{"formula": "LaSc3N4", "sg": "P-43m", "case": "on the lattice of YSc3N4", "xc": "HSE06", "calculated minimum direct band gap [eV]": 3.235}
{"formula": "Y₂C₃N₆", "sg": "C2/m", "xc": "MN12-SX", "calculated minimum direct band gap [eV]": 3.559}
{"formula": "SrCaIn₄O₈", "sg": "F4̄3m", "xc": "HSE06", "calculated minimum direct band gap [eV]": 3.434}
{"formula": "CaSbS₂Br", "sg": "C2/m", "xc": "DD-RSH-CAM", "calculated minimum direct band gap [eV]": 2.697}
{"formula": "Rb2PdF3Cl", "sg": "Amm2", "xc": "LC-ωPBE", "calculated minimum direct band gap [eV]": 9.435}
{"formula": "MgZn2S2Se", "sg": "I-4m2", "xc": "LDA", "calculated minimum direct band gap [eV]": 2.137}
{"formula": "MgAg₂TiSe₄", "sg": "I4̄", "case": "applied [110]–[001] shear of +1.5%", "xc": "HSE06", "calculated minimum direct band gap [eV]": 2.383}
{"formula": "Mg₂CdO₃", "sg": "P3̄m1", "case": "-0.8% equibiaxial strain in (101̄0)", "xc": "revM11", "calculated minimum direct band gap [eV]": 9.760}
{"formula": "Ba₄SrTe₅", "sg": "R3̄m", "xc": "LDA", "calculated minimum direct band gap [eV]": 2.474}
{"formula": "ZrSn₂S₆", "sg": "R3̄", "xc": "sX-LDA", "calculated minimum direct band gap [eV]": 1.415}
{"formula": "In₃BP₃As", "sg": "Cm", "xc": "r2SCAN", "calculated minimum direct band gap [eV]": 0.337}
{"formula": "RbInTe2", "sg": "I4/mcm", "xc": "LDA", "calculated minimum direct band gap [eV]": 1.227}
{"formula": "arsenopyrite-type FeAsTe", "case": "uniaxially strained by -2% along [010]", "xc": "r2SCAN", "calculated minimum direct band gap [eV]": 0.916}
{"formula": "AlNbO4", "sg": "C2/c", "xc": "MN12-SX", "calculated minimum direct band gap [eV]": 4.864}
{"formula": "Ba₂AlO₃Br", "sg": "P4/nmm", "xc": "DD-r²SCANH", "calculated minimum direct band gap [eV]": 6.234}
{"formula": "Ge₃Si", "sg": "R3m", "case": "+1% equibiaxial strain in (0001)", "xc": "AM05", "calculated minimum direct band gap [eV]": 0.218}
{"formula": "ScAlN₂", "sg": "P3m1", "xc": "PBE0", "calculated minimum direct band gap [eV]": 5.187}
{"formula": "Zn₂STe", "sg": "P4̄m2", "case": "+1.6% [001] uniaxial strain, lateral dimensions fixed", "xc": "HSE06", "calculated minimum direct band gap [eV]": 1.872}
{"formula": "Zn₂SSe", "sg": "R3m", "case": "+1% equibiaxial strain in (0001)", "xc": "r²SCAN-L", "calculated minimum direct band gap [eV]": 1.725}
{"formula": "Zn₂Sb₂O₇", "sg": "C2/c", "case": "at the lattice parameters of Zn₂V₂O₇", "xc": "HSE06", "calculated minimum direct band gap [eV]": 2.665}
{"formula": "Cu₂ZnSiSe₂Te₂", "sg": "Fmm2", "case": "uniaxially strained by -2% along [001]", "xc": "HISS", "calculated minimum direct band gap [eV]": 1.453, "E_strain [meV/atom]": 1.558, "longitudinal stress in uniaxial tension (+) or compression (−) [GPa]": -1.026}
{"formula": "1T-titanium disulfide", "case": "+2% [112̄0] uniaxial strain, lateral dimensions fixed", "xc": "HSE12s", "calculated minimum direct band gap [eV]": 1.238}
{"formula": "zirconium diselenide", "sg": "R3m", "case": "at the lattice parameters of MoSe₂", "xc": "vdW-DF2", "calculated minimum direct band gap [eV]": 0.422, "experimental value": "unstrained ZrSe2 (P-3m1): smallest direct gap 1.61 eV"}
{"formula": "SrSnN2", "sg": "I-42d", "case": "on the lattice of CaSnN2", "xc": "HSE06", "calculated minimum direct band gap [eV]": 2.874}